Within r2SCAN+D3(BJ), SbGaSeTe2 (R3m) (at 1 GPa) is found to have a DOS within ~0.2 eV of EF of 0.120 states/eV per atom. Mn₂NiMoO₆ (R3) (2 GPa) was studied in r2SCAN (remark: doubtful), where its theoretical energy gap equals 0.00 eV. Within HSE06, BeSe₂ (Pnnm) is found to have a theoretical energy gap of 1.13 eV. InScZnO₄ (R3m) (biaxially strained by +2% in the (0001) plane, cell otherwise fixed) was studied in revTPSS, where its theoretical minimum direct band gap equals 1.703 eV. Rb2NiCl5 (I4mm) was studied in HISS, where its orientationally averaged effective hole mass (harmonic average) equals 1.561 m₀, its shear modulus (VRH average) equals 6.05 GPa, its Young's modulus E in the Hill approximation equals 15.52 GPa, its c11 equals 18.93 GPa, its c12 equals 7.35 GPa and its c13 equals 9.08 GPa. C₂H₆Zn (P2₁/c) (4 GPa) was studied in r2SCAN+rVV10, where its CBM effective mass equals 0.86 m₀. Within r2SCAN+D3(BJ)-ATM, RbF (R3m) is found to have a cell volume per atom of 22.0 A^3/atom. Measurements on RbF (Fm-3m) find a volume of 22.43 Å³/atom (diffraction). Within SevenNet-l3i5 (machine-learned potential), Mo4Cr3WMn4In4 (P-43m) (remark: without LO-TO splitting) is found to have a highest optical phonon frequency at Γ of 256 cm⁻¹. Within PET-OMAD-S (machine-learned potential), RbBrCl₂ (R-3m) (biaxially strained by -1% in the (0001) plane) is found to have a cell volume per atom of 29.3 A^3/atom. Within AM05, Hf₂Ag₅ (I4/mmm) is found to have a DOS within ~0.2 eV of EF of 0.357 states/eV per atom. B₂Sc₃N₄P (I-4m2) was studied in PBEsol (remark: doubtful: the gap is so narrow that the bands may be crossed or inverted), where its theoretical minimum direct band gap equals 0.144 eV. Within OFR2, Mn2CoNi (Cmmm) is found to have a DOS within ~0.2 eV of EF of 1.179 states/eV per atom, a mean Fermi velocity ⟨vF⟩ of 2.883 10⁵ m/s, a near-EF spin polarization of 43.90 % and a largest atomic spin magnetic moment of 1.378 Bohr magnetons.